## Ta3AlC2 MAX phase, uniaxial strain ∥ [0001]: +1.5%
DFT-HSE06 results
minimum optical phonon frequency ω_min at the Γ point (imaginary modes negative): 48.55 cm-1

## trigonal LaScCu2O4 in P-3m1, no. 164
DFT-PBEsol results
formation enthalpy: -2.2 eV atom⁻¹

## tetragonal tungstia in P4/nmm, no. 129, -2.4% equibiaxial strain in (100)
PET-OMAD-S (machine-learned potential) results
mean atomic volume: 14 Å3/atom
experimental value: unstrained WO3 (P4/nmm): volume = 13.83 Å³/atom (diffraction)

## tetragonal LiAg2NbS4 in P-42m, no. 111
DFT-PBEsol results
relative permittivity εr (electronic contribution, averaged over directions): 4.479
directionally averaged long-wavelength refractive index: 2.116

## RaPbSeO6 in P312
DFT-PBEsol results
second-order elastic constant C33: 102.0 GPa
second-order elastic constant C44: 31.44 GPa
VRH Poisson's ratio: 0.329
polycrystalline longitudinal sound velocity: 4.295 km/s
vt (polycrystal): 2.168 km/s
ΘD (elastic): 286.6 K

## orthorhombic CaLaIn4 in Imm2, no. 44, uniaxial strain ∥ [100]: -3%
BEEF-vdW results
mean atomic volume: 29 Å3/atom

## rhombohedral MgCdSeTe in R3m, no. 160, pressure: 3 GPa
DFT-HSE06 results
theoretical Eg (direct): 1.922 eV

## tetragonal ordered FeSn0.5Ge0.5 in P4/mmm, no. 123
DFT-PBEsol results
remark: doubtful
mean carrier speed at the Fermi energy: 1.794 10⁵ m/s